First-principles data

Crystal, Symmetry, Theory, Remark, Formation energy per atom [eV atom⁻¹], experiment
Ir3Pd3Ge2Si, P-6, PET-OMAD-S (machine-learned potential), -, -0.39, -
CdIn2SiAs4, I-42m, PET-OMAD-S (machine-learned potential), -, -0.14, -
Ti6Ga2O, Fm-3m, HSE06 hybrid DFT, -, -0.93, -
SnSrRb2Te4, I-42m, DFT-LDA, doubtful: it includes the strain energy of another functional's geometry, -0.90, -
Be4Li2NaKP4, C2/m, PET-OMAD-S+D3(BJ) (machine-learned potential), -, -0.49, -
TiHfN2S, I4mm, HSE06 hybrid DFT, -, -1.56, -
SnTiZn2O6, R3, N12, -, -1.95, -
AlScPAs, R3m, r2SCAN+D3(BJ)-ATM, -, -0.86, -
AlGa2AsSb2, P3m1, TM, doubtful: the cell isn't fully relaxed, -0.12, -
AuRbS, P-6m2, SCAN+rVV10, -, -0.77, -
Ga2InN3, Imm2, r2SCAN meta-GGA, -, -0.43, -
Y3N2, R-3m, RPA@r2SCAN, -, -1.48, -
MoTi3, Immm, DFT (PBEsol), -, -0.07, -
LiC, Immm, MACE-MPA-0 (machine-learned potential), -, -0.06, "formation enthalpy = -59.4 kJ/mol for Li2C2, or -0.154 eV per atom (give or take 0.022, at 298 K, from the heat of hydrolysis)"
Sn3Zn8GeO16, Cm, DFT (PBEsol), -, -1.47, -
Mo3TiS6Te2, P3m1, DFT-LDA, doubtful: it includes the strain energy of another functional's geometry, -0.91, -